{"compound": "epsilon-MoO3", "system": "isolated sheet, number of layers: 1", "method": "r2SCAN+rVV10", "IP [eV]": 8.86, "expt.": "MoO3 (Pnma): ionisation energy = 9.5 eV"}
{"compound": "perovskite F3KZn", "system": "neutral Zn vacancy, cell size N_atoms = 35", "method": "PBEsol", "remark": "doubtful", "total magnetization of the cell [μB]": 0.445, "largest atomic spin magnetic moment [μB]": 0.023}
{"compound": "monoclinic Cd3O6Te", "system": "In dopant on a Cd site (7-fold site), 16.7% In-doped", "method": "PBEsol", "length of lattice vector a [Å]": 5.556, "b-axis length [Å]": 5.664, "unit-cell edge length c [Å]": 9.873, "avg. dopant–NN distance (7 neighbors) [Å]": 2.350, "relative change in mean atomic volume [%]": 1.747}
{"compound": "Al2BP3", "space_group": "P3m1, No. 156", "method": "r2SCAN", "length of lattice vector a [Å]": 3.653, "unit-cell edge length c [Å]": 9.123}
{"compound": "SbAs", "space_group": "R3m", "system": "(11-20) surface, 10.1 Å film", "method": "r2SCAN+D4", "IP [eV]": 4.82}
{"compound": "AlPdZn", "system": "thin (110)-oriented layer, approximately 8 Å thick, with Hg on the outermost Zn sites", "method": "PBEsol", "average DOS within approximately ±0.2 eV of the Fermi level [states/eV per atom]": 0.456}
{"compound": "Pd2Pt3 (100) surface", "space_group": "C2/m, No. 12", "system": "8.0 Å thin film", "method": "vdW-DF-C09", "calculated energy band gap [eV]": 0.00}
{"compound": "InSb", "space_group": "I-4m2, No. 119", "system": "Pb dopant on an In site, doped with 25% lead and biaxially strained by +1.5% in the (001) plane", "method": "PBEsol", "length of lattice vector a [Å]": 4.662, "avg. dopant–NN distance (4 neighbors) [Å]": 2.975, "relative change in mean atomic volume [%]": 3.689}
{"compound": "WReO6", "space_group": "P4/mmm", "method": "PBE", "average DOS within approximately ±0.4 eV of the Fermi level [states/eV per atom]": 0.162}
{"compound": "r-BN", "system": "isolated sheet, 2-layer", "method": "LDA", "calculated energy band gap [eV]": 4.29, "expt.": "BN (R3m): optical gap = 6.15 eV (film, 1 layer, 4 K, deep-UV reflectance contrast)"}
{"compound": "KMnAs", "space_group": "P4/nmm", "system": "neutral As-on-Mn antisite, 24-atom cell, from the pure elements", "method": "PBEsol", "ΔEf [eV]": 1.51}
{"compound": "LaYPd5Zn5", "space_group": "P3m1", "system": "In substituting for Zn (site 3 of 3), 1 in 15", "method": "r2SCAN", "substitution energy [eV]": 0.21}
{"compound": "CoFe3Ni2", "space_group": "P3m1, No. 156", "system": "Pt dopant on a Ni site (next to 2 Co, 9 Fe and 3 Ni), 25% Pt-doped", "method": "PBEsol", "length of lattice vector a [Å]": 3.988, "unit-cell edge length c [Å]": 4.940, "avg. dopant–NN distance (14 neighbors) [Å]": 2.653, "relative change in mean atomic volume [%]": 4.434}
{"compound": "Pt2Sn2TiZr", "space_group": "R3m, No. 160", "system": "neutral Pt antisite on the Zr site, cell size N_atoms = 24", "method": "PBE", "calculated widest band gap in the vicinity of the Fermi level [eV]": 0.400, "calculated E_LUMO − E_HOMO [eV]": 0.000}
{"compound": "In2SbBi", "space_group": "P4mm", "system": "sheet, 2 layers", "method": "r2SCAN", "vacuum work function [eV]": 4.86}
{"compound": "wurtzite AgBr", "system": "Te dopant on a Br site, 1 of 24 replaced", "method": "r2SCAN", "total magnetization of the cell [μB]": 1, "largest atomic spin magnetic moment [μB]": 0.186}